First-principles data

Formula; Space group; System; Functional; Remark; Result; measured
Pb7S2Se2Te3; R-3m; -; MACE-MPA-0 (machine-learned potential); -; "second-order elastic constant C44 31.52 GPa; Poisson's ratio (Voigt–Reuss–Hill average) 0.281; longitudinal wave velocity of the polycrystalline aggregate 3.028 km s⁻¹; isotropic aggregate V_S 1.671 km s⁻¹; Debye characteristic temperature from elastic data 175.6 K"; -
BaScGeF; P4/nmm; -; r2SCAN; -; volume per atom 25.3 Å³/atom; -
TaMoN2; Pmm2; Pmm2 order with 33% unlike pairs; BEEF-vdW; doubtful: it includes the strain energy of another functional's geometry; formation energy from the elements -0.65 eV per atom; -
BaFe2Sb4O14; C2/c; -; HSE06; -; calculated band-gap energy 2.31 eV; -
Ti8CoZn3; P4/mmm; +4.5% shear strain between [110] and [001]; BEEF-vdW; -; "near-Fermi-level density of states (DOS, window half-width ≈ 0.4 eV) 0.912 states/eV per atom; near-E_F spin polarization -0.29 %; max. atomic spin moment m_s 0.603 μ_B"; -
Hg2Cd3S4Te; R3m; -; PET-OMat-S (machine-learned potential); -; bulk modulus 46 GPa; -
CuFe3Ni3; R3m; -; PBEsol; -; near-E_F spin polarization -46.77 %; -
TiFe2Sn; P4/mmm; lattice fixed to that of TiFe2Al; HSE06; -; magnetic moment per atom 0.00 μ_B/atom; -
SrCd2Sb2; P-3m1; -; r2SCAN; -; "density 5.989 g/cm^3; mean NN distance 2.992 angstrom; lattice parameter a 4.751 angstrom; c-axis lattice parameter 7.885 angstrom; mean Sb-site bond distance (CN = 7) 3.119 angstrom"; a = 4.709, c = 7.822 Å (diffraction)
mercury(II) telluride (HgTe); F-43m; (110) in-plane biaxial strain of -3%; r2SCAN; -; "E_strain 13.01 meV/atom; average of the two in-plane principal stresses (tension taken as positive) -1.964 GPa"; -
ZrRuAs; P-62m; -; r2SCAN; -; near-Fermi-level density of states (DOS, window half-width ≈ 0.2 eV) 0.620 states/eV per atom; -
BaFeSeO6; C2; parallel spin alignment; PBEsol; -; magnetic moment per atom 0.22 μ_B/atom; -
LuFeSi; P-62m; -; r2SCAN; doubtful: the cells may be in different spin or electronic states, so their differences needn't come from the stated change; energy per atom referenced to the Pnma structure -88.11 meV/atom; -
PdPt6Ni5; Immm; -; PBEsol; -; volume per atom 13.2 Å³/atom; -
Ti3Co13; P-6m2; -; SOGGA; -; "near-Fermi-level density of states (DOS, window half-width ≈ 0.4 eV) 1.137 states/eV per atom; near-E_F spin polarization -40.08 %; max. atomic spin moment m_s 1.603 μ_B"; -
yttrium monocarbide (YC); P63/mmc; -; HSE06; -; calculated band-gap energy 0.00 eV; -
Sr2LuIn3O8; R-3m; -; PBEsol; -; low-frequency dielectric constant 11.1; -
Ca5In; C2/m; -; r2SCAN; -; volume per atom 37.5 Å³/atom; -
L12 AgCu3; Pm-3m; lattice fixed to that of PdCu3; HSE12s; -; "isotropic shear modulus μ (Hill approximation) 48.46 GPa; E_Hill 130.3 GPa; second-order elastic constant C11 172.5 GPa; second-order elastic constant C12 123.9 GPa; second-order elastic constant C44 76.73 GPa; Poisson's ratio (Voigt–Reuss–Hill average) 0.345"; -
LaSbO4; I41/a; -; r2SCAN; -; formation energy from the elements -2.59 eV per atom; -
BaTiSn2O6; P4mm; lattice fixed to that of BaZrSn2O6; r²SCANh; -; calculated E_g (direct) 3.037 eV; -
CsGeO6I; P312; -; MACE-MPA-0 (machine-learned potential); -; bulk modulus 37 GPa; -
MgNi2Sb; Fm-3m; -; PBEsol; -; "near-Fermi-level density of states (DOS, window half-width ≈ 0.2 eV) 0.417 states/eV per atom; average Fermi velocity 6.319 10⁵ m/s; isotropic shear modulus μ (Hill approximation) 46.79 GPa; E_Hill 125.1 GPa; second-order elastic constant C11 159.0 GPa; second-order elastic constant C12 112.5 GPa"; -
L12 Fe3Ga; -; uniaxially strained by -2.25% along [111]; PBEsol; -; volume per atom 11.5 Å³/atom; unstrained Fe3Ga (Pm-3m): volume 12.67 Å³/atom (diffraction)